First-principles data

With PBEsol, we obtain for Pb3SnSe3Te in Amm2 (-3% biaxial strain in the (001) plane, other dimensions held) an energy relative to the unstrained structure of 22.05 meV/atom and an average in-plane stress (σxx + σyy)/2 (tensile > 0) of -4.324 GPa.

With r2SCAN, we obtain for Ni6Al5Pb in Cmmm a mass density of 7.592 g/cc, an average nearest-neighbor distance ⟨dNN⟩ of 2.460 Å, a lattice parameter a of 4.079 Å, a lattice constant b of 12.35 Å, a c-axis lattice parameter of 6.029 Å and an average distance from the Pb site to its 8 nearest neighbors of 2.652 Å.

With HSE06+D3, we obtain for Xe in P63/mmc (at 4 GPa) a dilatation ΔV/V of -40.43 %.

With mBJ, we obtain for ZrAg2MgSe4 in I-4, no. 82 ((001) in-plane biaxial strain of +3.6%, no out-of-plane cell relaxation) a computed smallest direct gap of 2.389 eV.

With HSE06, we obtain for ordered Mg0.4Zn0.6Se in Imm2, no. 44 a formation energy per atom of -1.08 eV atom⁻¹.

Calculations on orthorhombic ZnGeN2 with r2SCAN yield a lattice parameter a of 5.453 Å, a lattice constant b of 6.434 Å, a c-axis lattice parameter of 5.193 Å, a mass density of 6.052 g/cc and an average nearest-neighbor distance ⟨dNN⟩ of 1.900 Å. When it is measured, a = 6.44, b = 5.467, c = 5.191 Å (ordered orthorhombic, wurtzite-derived, Pna21 setting, x-ray diffraction, on the paper's own axes).

With r2SCAN, we obtain for ordered In0.8Al0.2As0.2Sb0.8 in R3m, no. 160 (-1% equibiaxial strain in (0001)) a cell volume per atom of 32.2 Å3/atom.

Calculations on W2O5 in C2/c, no. 15 with r2SCAN yield a computed electronic band gap of 0.00 eV.

Calculations on TaRuNi2O6 in R3, no. 146 with r2SCAN yield a formation energy per atom of -1.71 eV atom⁻¹.

Calculations on Se in Pm-3m, no. 221 with vdW-DF2 yield a cell volume per atom of 25.7 Å3/atom. In experiments on Se (P21/c), the volume is 29.25 Å³/atom (150 K, diffraction).

Calculations on USi3 in Pm-3m, no. 221 (+1.5% equibiaxial strain in (001)) with HSE06 yield a computed electronic band gap of 0.00 eV. When unstrained USi3 (cubic, Pm-3m) is measured, the band gap is 0 eV (metallic, no gap).

With revTPSS, we obtain for Ti3C2N in Immm, no. 71 an average DOS within approximately ±0.2 eV of the Fermi level of 0.261 states/eV per atom.

Calculations on Al3Sb2As in Cmcm, no. 63 (-1.2% axial strain in the [001] direction) with r2SCAN yield a d_max from As to its first coordination shell of 2.762 Å and an average lateral strain of 0.340 %.

With r2SCAN, we obtain for HgPbS2 in C2/m, no. 12 an average distance from the S site to its 6 nearest neighbors of 2.880 Å.

With PET-OMat-S (machine-learned potential), we obtain for Pt6Sr2Si in C2/m, no. 12 a cell volume per atom of 19.0 Å3/atom.

Calculations on Sr4Ag3Sn in Pmm2 with r2SCAN yield a formation energy per atom of -0.40 eV atom⁻¹.

With PET-OMat-S (machine-learned potential), we obtain for Ni2Pt4PdMnFe4 in P4mm, no. 99 a C44 of 97.37 GPa, a VRH Poisson's ratio of 0.313, a longitudinal wave velocity of the polycrystalline aggregate of 4.597 km/s, a vt (polycrystal) of 2.399 km/s and a Debye temperature (elastic) of 335.2 K.

With r2SCAN, we obtain for Zn6CdSe7 in R3m, no. 160 a formation energy per atom of -0.82 eV atom⁻¹.

Calculations on FeNi3 in I4/mmm, no. 139 with optB86b-vdW yield a cell volume per atom of 10.8 Å3/atom. When FeNi3 (Pm-3m) is measured, the volume is 11.14 Å³/atom (diffraction).

With r2SCAN, we obtain for ordered Ta0.5Nb0.5As0.5P0.5 in Cm, no. 8 a cell volume per atom of 16.6 Å3/atom.

With RS-DDH, we obtain for Na3SbF6 in R3, no. 146 a computed electronic band gap of 7.58 eV.

With optB88-vdW, we obtain for Cu3Pt5 in P4/mmm, no. 123 an average DOS within approximately ±0.2 eV of the Fermi level of 1.240 states/eV per atom.

With SevenNet-l3i5 (machine-learned potential), we obtain for Sn2Ag6Sr in P4/mmm, no. 123 (remark: doubtful: it relaxed to a cell whose proportions differ from the given one's by over 8%) a formation energy per atom of -0.16 eV atom⁻¹.

Calculations on Nb6HfC2N5 in Imm2, no. 44 (external pressure of 12 GPa) with PBEsol yield a cell volume per atom of 10.4 Å3/atom.